Computed values

Crystal & Symmetry & Case & Functional & Remark & Result & measured \\
\hline
beta-Ga₂Se₃ & - & Se-on-Ga antisite, on the 4a site, fractional coordinates 0.03, 0.25, 0.5 & DD-RSH-CAM & further charges may be stable & (-1/-2) double acceptor level above the valence band 2.14 eV; (-1/-2) double acceptor level below the conduction band 0.38 eV; (-2/-3) triple acceptor level above the valence band 2.29 eV; (-2/-3) triple acceptor level below the conduction band 0.23 eV & - \\
wurtzite GaN & P63mc & - & DFT (r2SCAN) & - & ΔE_f -0.65 eV/atom & formation enthalpy = -160 kJ/mol (298 K, thermochemical tables) \\
InAsTe₃ & P2₁/m & - & r2SCAN+rVV10 & - & exfoliation energy 20.1 meV/Å²; exfoliation energy E_exf 59 meV per atom; monolayer IP 5.31 eV & - \\
Ca(N₃)₂ & Fddd & neutral N vacancy, 32h site at (0.03, 0.31, 1.0), N-rich conditions & DFT (r2SCAN) & - & formation energy E_f 0.64 eV & - \\